According to GGA-PBEsol, chalcopyrite LiInSe$_2$ has a theoretical smallest direct gap of 1.602 eV. As measured, LiInSe2 (Pna21) has a band gap of 2.83 eV (298 K). According to GGA-PBEsol, simple cubic Sb (pressurized to 1.5 GPa) has a density of states within about 0.2 eV of the Fermi level of 0.486 states/eV per atom and a mean Fermi velocity of 15.94 10⁵ m/s. At the PET-OMat-S (machine-learned potential) level, BeCd$_2$S$_2$Se (P3m1) shows a bulk modulus of 57 GPa. According to HSE, α-GeTe (pressurized to 2 GPa) has a theoretical band gap of 0.7 eV. In the lab, GeTe (R3m) at ambient pressure shows an optical gap of 0.8 eV (crystalline, approximate absorption edge, probably Burstein-shifted above the true gap). At the GFN1-xTB (tight binding) level, GeSi5 (C2/m) (-4.5% uniaxial strain along [010]) shows an energy relative to the unstrained cell of 18.61 meV/atom and a uniaxial stress, positive in tension of -5.998 GPa. According to GGA-PBEsol, a sheet of Sn3PbO4 (+1.6% uniaxial strain in its plane, at right angles to a shortest lattice vector) has a lowest optical phonon at the zone centre (negative if imaginary) of 50.89 cm⁻¹. According to PBEsol+U, ordered Sn$_{0.5}$Si$_{0.5}$O$_2$ (P-3m1) has a hole mass (harmonic mean over directions) of 2.096 m_e. At the HSE level, BaMnSb2 (I4/mmm) (-1.5% uniaxial strain along [110]) shows a net magnetic moment of 0.0 μB per atom. According to LDA, Te (Pm-3m) (C2/m starting geometry) has a volume of 31 Å³ per atom. As measured, Te (P3121) has a volume of 33.99 Å³/atom (diffraction). At the r2SCAN+SOC level, cubic NaTaO$_3$ (under +3% shear between [110] and [001]) shows a theoretical smallest direct gap of 3.268 eV. Measurements on unstrained NaTaO3 (Pnma) find a band gap of 3.91 eV. At the r²SCAN level, HfTi$_3$VN$_5$ (Cm) shows a density of states within about 0.2 eV of the Fermi level of 0.384 states/eV per atom. At the PW91 level, Ba$_2$FeNbO$_6$ (P4/mmm) shows a density of states within about 0.2 eV of the Fermi level of 0.236 states/eV per atom, a spin polarisation near the Fermi level of -44.21 % and a largest spin moment on one atom of 3.502 μB. According to PBEsol+U, CdTi$_2$SnO$_6$ (R3) has a theoretical band gap of 1.6 eV. According to r²SCAN, B2 FeCo (Pm-3m) has a volume of 11 Å³ per atom. When it is measured, the volume is 11.66 Å³/atom (diffraction). According to GGA-PBEsol, gamma-CuI (F-43m) (-0.75% biaxial strain in the (111) plane) (remark: without LO-TO splitting) has a highest zone-center phonon frequency of 149 cm⁻¹. In the lab, unstrained CuI (zinc blende (gamma), F-43m) shows a highest zone-centre phonon of 133.3 cm⁻¹ (single crystal, 10 K, first-order Raman scattering). According to GFN1-xTB (tight binding), B$_2$NP (P3m1) (pressurized to 3 GPa) has a volume of 9 Å³ per atom.